First-principles data

compound & symmetry & case & functional & remark & result & expt. \\
\hline
Li6Nb2O7 & P-1 & - & r²SCAN & - & a 5.157 Å; lattice constant b 5.253 Å; c-axis lattice parameter 5.935 Å & - \\
Zn4SSe3 & P3m1 & (11-20) surface, 9.8 Å film & SCAN+rVV10 & - & electron affinity 3.6 eV & - \\
In6Ga6As11P & Amm2 & - & MACE-MPA-0 (machine-learned potential) & - & Γ-point frequency of the computational cell's topmost phonon branch 311.4 cm⁻¹; ΔE_mix vs. Cmmm InGaP2 and Cmmm InGaAs2 -0.951 meV/atom & - \\
kappa-Co3AlC & Pm-3m & - & optB86b-vdW & - & density of states N(E) averaged over approximately E_F ± 0.4 eV 0.743 states/eV per atom & - \\
Hf3Ti3TeS5Se6 & P3 & far pair & rVV10 & - & density of states N(E) averaged over approximately E_F ± 0.4 eV 0.309 states/eV per atom & - \\
InSnSe3 & P-1 & neutral Se-on-In antisite defect (Se_In), 30-atom simulation cell, with respect to the elemental phases & r²SCAN & - & formation energy E_f 2.3 eV & - \\
Rb2Ag2HfTe4 & C222 & - & r²SCAN & - & crystal density 5.595 g/cc; average nearest-neighbor distance ⟨d_NN⟩ 3.002 Å; a 6.532 Å; lattice constant b 15.00 Å; c-axis lattice parameter 6.517 Å; mean separation ⟨d⟩ between silver and its 4 closest neighbors 2.826 Å & - \\
YIrPtSi2 & P4/nmm & - & r2SCAN+SOC & - & density of states N(E) averaged over approximately E_F ± 0.4 eV 0.298 states/eV per atom & - \\
Li3CeBi2 & C2/m & - & GAM & - & net magnetization 0.2 Bohr magnetons per atom & - \\
Ta2IrAl3 & P63/mmc & neutral Ir monovacancy (V_Ir), supercell of 36 atoms & vdW-DF3-opt2 & - & density of states N(E) averaged over approximately E_F ± 0.4 eV 0.566 states/eV per atom & - \\
V4ZnC2S & P-6m2 & (11-20) surface, 7.5 Å film & HSE & doubtful: it includes the strain energy of another functional's geometry & surface energy per unit area 2.3 J/m² & - \\
Ga3Al3P4Sb2 & Cm & neutral Sb-on-P antisite defect (Sb_P) (site 3 of 4), 36-atom simulation cell, with respect to the elemental phases & HSE & doubtful: it includes the strain energy of another functional's geometry & formation energy E_f 0.9 eV & - \\
Ag2CuSiS4 & I-4 & Sb substituting for Si, 1 in 4 & rVV10 & - & density of states N(E) averaged over approximately E_F ± 0.4 eV 0.543 states/eV per atom & - \\
K2AuI2Br3 & P1 & - & r²SCAN & doubtful & conduction-band effective mass 0.21 m_0 & - \\
Cu2FeAlO4 & P-3m1 & (10-10) surface plane, 7.3 Å slab & PBEsol+DMFT & - & largest lasting magnetic moment of any d shell in the paramagnetic regime 4.745 Bohr magnetons; instantaneous d-shell moment (maximum over sites) 4.769 Bohr magnetons & - \\
Ba2Mg6In & C2/m & Ba-site Sr (Sr_Ba), site fraction 1/8 & rev-vdW-DF2 & doubtful: it includes the strain energy of another functional's geometry & energy of substitution 0.0 eV & - \\
A15 V3Ge & - & - & rev-vdW-DF2 & - & density of states N(E) averaged over approximately E_F ± 0.4 eV 1.288 states/eV per atom & - \\
Ta3Mo3C4 & P4mm & (110) surface plane, 6.6 Å slab & SG4 & - & density of states N(E) averaged over approximately E_F ± 0.2 eV 0.528 states/eV per atom & - \\
Ti6Bi2As & P31m & neutral As-on-Bi antisite defect (As_Bi), 27-atom simulation cell, with respect to the elemental phases & HSE & doubtful: it includes the strain energy of another functional's geometry & formation energy E_f -1.5 eV & - \\
Ti3MoIr & Cmcm & (001) surface, 4.4 Å film & HSE & - & calculated electronic band gap 0.0 eV & - \\
stannite Cu2CdSnS4 & - & Cu-site Ca (Ca_Cu), site fraction 1/8 & HSE & doubtful & calculated largest eigenvalue gap in the neighborhood of the Fermi level 0.951 eV & undoped Cu2CdSnS4 (I-42m): band gap 1.38 eV \\
La6CN2 & P-1 & (110) surface plane, 6.2 Å slab & HISS & doubtful: it includes the strain energy of another functional's geometry & surface energy per unit area 0.7 J/m² & - \\
Mg2Rh & P-62m & - & PET-OMat-S (machine-learned potential) & - & lowest Γ-point phonon frequency excluding acoustic modes (imaginary reported as negative) 37.66 cm⁻¹ & - \\
Au5AgSb & P4/mmm & - & DFT-LDA & - & calculated electronic band gap 0.0 eV & - \\